Simulation summary

| formula | symmetry | system | theory | remark | result | observed |
|---|---|---|---|---|---|---|
| phosphoric acid (H3PO4) | P21/c | - | PBE0 | - | calculated Eg 8.62 eV | - |
| titanite-type CaSi2O5 | C2/c | - | r2SCAN+D4 | - | formation energy per atom -3.17 eV/atom | CaSi2O5 (P-1): formation enthalpy -2483 kJ/mol (by high-temperature oxide melt calorimetry) |
| Cs2W3O9(TeO3) | P63 | - | r2SCANh | - | bulk modulus B0 58 GPa | - |
| stibnite Sb2S3 | Pnma | on the r2SCAN+rVV10 structure | r2SCAN+rVV10 with independent particles and r2SCAN+rVV10's gap | at long wavelengths | index of refraction 3.52; birefringence 0.606 | refractive index 4.46 (stibnite, at 589.3 nm, 293 K), size of the birefringence 0.37 (stibnite, single crystal, at 431 nm, difference of two measured principal indices) |
| AlB2-type thorium disilicide | - | - | MS2 | - | V/N 19.8 Å³/atom | volume 20.38 Å³/atom (diffraction) |
| barium zinc fluoride (BaZnF4) | Cmc21 | - | r2SCAN, at 300 K with vibrations | - | V/N 15.1 Å³/atom | volume 14.79 Å³/atom (10 K, diffraction) |
| LaVI5O16 | P21/c | - | revPBE | - | formation energy per atom -0.78 eV/atom | - |
| α-BiB3O6 | C2 | - | B3LYP | it relaxed far from the starting structure | bulk modulus B0 52 GPa | bulk modulus 38 GPa (high-pressure powder XRD) |
| rhenium heptoxide (Re2O7) | P212121 | - | vdW-DF3-opt2 | - | formation energy per atom -1.64 eV/atom | formation enthalpy -1.426 eV/atom (298 K) |
| FeO | Fm-3m | - | DFT-PBE | - | formation energy per atom -0.87 eV/atom | formation enthalpy -272 kJ/mol (powder, tabulated thermochemical value) |
| ferric selenite (Fe2(SeO3)3) | P63/m | - | HSE06+D3 | D3 may have made this false; in its own antiferromagnetic order | net magnetization 0.00 μ_B/atom | - |
| intermetallic VCo3 | P63/mmc | - | revPBE+D3 | - | net magnetization 0.00 μ_B/atom | - |
| monoclinic copper germanium sulfide | Cc | - | PBE+D3 | - | unit cell dimension a 6.403 Å; b 11.167 Å; c-axis lattice parameter 6.434 Å; lattice angle β 109.16 deg | a = 6.439, b = 11.316, c = 6.416 Å (powder XRD, on the paper's own axes) |
| cubic perovskite ETO | - | - | DFT-r2SCAN | - | bulk modulus B0 196 GPa | bulk modulus 180.9 GPa (cubic perovskite, powder, 300 K, high-pressure x-ray diffraction) |
| KF | Fm-3m | - | rev-vdW-DF2 | - | ωTO(Γ) 189 cm^-1 | zone-centre TO phonon 190 cm⁻¹ (cubic) |
| MnI2 | P-3m1 | - | HSE06+D3 | D3 may have made this false | calculated Eg 3.54 eV | MnI2 (P-3m1): band gap 4.4 eV (film, 1 layer, scanning tunnelling microscopy and spectroscopy) |
| EuF2 | Fm-3m | - | revPBE+D3 | - | unit cell dimension a 5.884 Å | a = 5.808 Å (fluorite type (C1)) |
| Eu3In2P4 | Pnnm | - | DFT-HSE06 | - | calculated Eg 0.51 eV | band gap 0.45 eV (orthorhombic, 298 K) |
| L12 TaRh3 | - | - | revTPSS | - | formation energy per atom -0.62 eV/atom | - |
| lead germanate (Pb5Ge3O11) | P3 | - | vdW-DF3-opt2 | - | modulus of elasticity in shear (isotropic) 22.5 GPa; polycrystalline Young's modulus E 56.7 GPa; orientation-averaged Poisson's ratio 0.257; elastic tensor component C11 67.3 GPa; elastic tensor component C12 25.2 GPa; elastic tensor component C13 18.8 GPa | shear modulus 23.82 GPa (trigonal, single crystal, 298 K, Hill average of single-crystal constants, adiabatic, ultrasonic pulse), Poisson's ratio 0.248 (trigonal, single crystal, 298 K, Hill average of single-crystal constants, adiabatic, resonance), C11 67.8 GPa (298 K, ultrasonic pulse superposition), C12 25.2 GPa (298 K, ultrasonic pulse superposition), C13 18.9 GPa (298 K, ultrasonic) |
| lithium copper titanium sulfide (LiCu3TiS4) | P-43m | - | r2SCANh | - | formation energy per atom -1.02 eV/atom | - |
| KYbW (KYbW2O8) | C2/c | - | revPBE+D3 | - | V/N 13.3 Å³/atom | - |
| cubic trivanadium silicide | - | - | rev-vdW-DF2 | - | unit cell dimension a 4.677 Å | a = 4.72 Å (A15) |
| inverse Heusler Fe2CoSi | - | - | r2SCANh | - | formation energy per atom -0.24 eV/atom | - |
| indium vanadate (InVO4) | Cmcm | - | DFT-PBE | - | unit cell dimension a 5.790 Å; b 8.702 Å; c-axis lattice parameter 6.741 Å | a = 5.733, b = 8.501, c = 6.559 Å (powder XRD, on the paper's own axes) |
| B2 ScAu | - | - | DFT-r2SCAN | - | V/N 19.4 Å³/atom | volume 19.14 Å³/atom (diffraction) |
| matlockite-type barium chloride fluoride | - | - | HSEsol | - | formation energy per atom -3.50 eV/atom | - |
| ferric oxychloride (FeOCl) | Pmmn | - | r2SCANh, Reuss's bound, as under hydrostatic pressure | - | bulk modulus B0 14 GPa | bulk modulus 45 GPa (FeOCl type, 6 K, XRD equation of state) |
| titanium silicocarbide MAX phase | - | - | PBE0 | - | V/N 11.8 Å³/atom | volume 11.89 Å³/atom (diffraction) |
| cubic scandia | - | - | DFT-PBE | - | V/N 12.1 Å³/atom | volume 11.89 Å³/atom (296 K, diffraction) |
| zirconium silicon sulfide (ZrSiS) | P4/nmm | - | revTPSS | - | V/N 16.9 Å³/atom | volume 16.86 Å³/atom (diffraction) |
| tetragonal silver thiogallate | - | - | vdW-DF2 | - | longitudinal sound speed cl 4.18 km s⁻¹; shear wave velocity 2.05 km s⁻¹; Debye temperature 235 K | Debye temperature 255 K |